Computed values

[PBEsol] TaNi2 [I4/mmm], -1% uniaxial strain along [110]: volume per atom = 13 A^3/atom; vs expt.: unstrained TaNi2 (I4/mmm): volume = 13.11 Å³/atom (diffraction)
[PBEsol] ZnO: C33 = 216.3 GPa, C44 = 35.27 GPa, ν (Hill average) = 0.377, polycrystalline longitudinal elastic wave velocity vl = 5.902 km s⁻¹, transverse sound velocity vt of the polycrystalline aggregate = 2.624 km s⁻¹, Debye temperature ΘD from the average sound velocity = 387.3 K; vs expt.: C33 = 210.9 GPa (single crystal), C44 = 42 GPa (wurtzite), Poisson's ratio = 0.36 (polycrystal, 298 K), longitudinal speed of sound = 6350 m/s, or 6.35 km/s, transverse speed of sound = 2.95 km/s (zincite), Debye temperature = 416 K (wurtzite, calorimetric, low-temperature limit)
[r²SCAN] HfScN2 [P4/mmm], 1 + 1 superlattice: DOS within ~0.4 eV of EF = 0.204 states/eV per atom
[PBEsol] LuPO3 [R-3c]: volume per atom = 13 A^3/atom